Simulation summary

TaS2, sheet, two layers, parallel, S over a hollow by PBE+D3(BJ) -> computed bandgap 0.00 eV
rhombohedral Cs2SnBr3Cl3 (R3m), 1:1 superlattice by DFT (r2SCAN) -> heat of formation -1.67 eV per atom
cubic Mo6IrPt (Pm-3), 1:1 superlattice by PET-MAD-S 1.6 (machine-learned potential) -> modulus of rigidity (Hill average) 74.73 GPa, isotropic Young's modulus in the Voigt–Reuss–Hill (VRH) scheme 200.5 GPa, maximum zone-centre vibrational frequency of the computational cell 186.8 cm⁻¹, Poisson's ratio (Hill) 0.342, speed of sound (longitudinal, polycrystalline) 4.894 km s⁻¹, polycrystalline transverse sound velocity 2.400 km s⁻¹
molybdenum disulfide, sheet by DFT (LDA) -> E_vac − E_CBM 4.16 eV
rhombohedral Th2Sn3Bi3 (R-3m), 1:1 superlattice by LDA (VWN) -> N(E) within ~0.4 eV of EF 0.619 states/eV per atom
Mo (Im-3m) by DFT-PBE -> mean atomic volume 15.8 A^3/atom; vs lab value: volume 15.58 Å³/atom (diffraction)
B2 MgLi (Pm-3m) by DFT-PBE -> N(E) within ~0.4 eV of EF 0.411 states/eV per atom
ordered AlSe0.5S0.5, sheet, 2L, θ = 0°, Se-over-hollow registry by DFT (LDA) (remark: doubtful) -> ionization energy 5.70 eV
tetragonal Ba2TaSnO6 (P4/mmm) by DFT-PBEsol -> computed bandgap 0.00 eV
cadmium fluoride, sheet by DFT (LDA) (remark: doubtful: it includes the strain energy of another functional's geometry) -> heat of formation -2.14 eV per atom
trigonal ordered CsVI1.5Br1.5 (P-3m1), 2:2 superlattice by DFT (r2SCAN) (remark: not the ground state) -> magnetic moment 0.60 μ_B/atom
cadmium bromide, sheet, 2L, θ = 0°, Br aligned over a deeper Br atom by HSEsol -> ionization energy 8.08 eV